Calculated properties

| formula | symmetry | system | theory | remark | result | lab value |
|---|---|---|---|---|---|---|
| monoclinic ordered Sc0.8In0.2N | C2/m | - | DFT (PBE) | - | volume 11.8 Å³/atom | - |
| rock-salt silver chloride | Fm-3m | - | DFT (PBEsol) | - | isotropic shear modulus μ (Hill approximation) 7.61 GPa; Young's modulus (Voigt–Reuss–Hill average) 21.86 GPa; elastic modulus C11 77.98 GPa; elastic modulus C12 46.55 GPa; elastic modulus C44 4.47 GPa | shear modulus = 8.1 GPa (rocksalt), Young's modulus = 20 GPa, C11 = 59.6 GPa (single crystal), C12 = 39.1 GPa (at a low temperature, from ultrasonic speeds of sound, on a single crystal), C44 = 6.35 GPa (single crystal, 230 K) |
| orthorhombic TaNi3Cu3Ga | Pmmm | uniaxial [100] strain of -2.4%, laterally clamped | PET-OMat-S (machine-learned potential) | - | ΔE vs. the undeformed cell 4.654 meV/atom; uniaxial stress (tension positive) -5.033 GPa | - |
| rhombohedral ScGaO3 | R3c | lattice fixed to that of InGaO3 | DFT (LDA) | doubtful | hole effective mass (harmonic mean over directions) 1.982 mₑ | - |
| hexagonal ordered Ta0.5Nb0.5Al3 | P-6m2 | - | optB88-vdW | - | average DOS within approximately ±0.2 eV of the Fermi level 0.476 states/eV per atom | - |
| gallium(II) sulfide | - | free-standing 2D crystal, biaxial in-plane strain ε = +2.4% | RPBE | - | ionization energy 6.04 eV | - |
| In2Al2Sb3As | R3m | - | PBE+D3 | - | theoretical bandgap 0.00 eV | - |
| rhombohedral copper(I) sulfide | R-3m | - | PET-OMat-S (machine-learned potential) | - | volume 21.0 Å³/atom | Cu2S (P43212): volume = 15.02 Å³/atom (diffraction) |
| cubic indium nitride | F-43m | - | rSCAN | - | ΔE relative to the WZ phase 13.04 meV/atom | - |
| tetragonal stannous fluoride | P41212 | uniaxially strained by +1.6% along [100] | PET-OMat-S (machine-learned potential) | without LO-TO splitting | highest Γ-point phonon frequency 407 cm^-1 | - |
| fcc tungsten | - | - | GFN1-xTB (tight binding) | - | volume 16.9 Å³/atom | W (Im-3m): volume = 15.85 Å³/atom (diffraction) |
| Ba2OsGaO6 | Fm-3m | - | DFT (r2SCAN) | not the ground state | ρ 8.176 g/cc; mean nearest-neighbour (NN) spacing 2.157 angstrom; unit cell dimension a 8.002 angstrom; Ba-site bond length averaged over the 12 nearest neighbours 2.829 angstrom | - |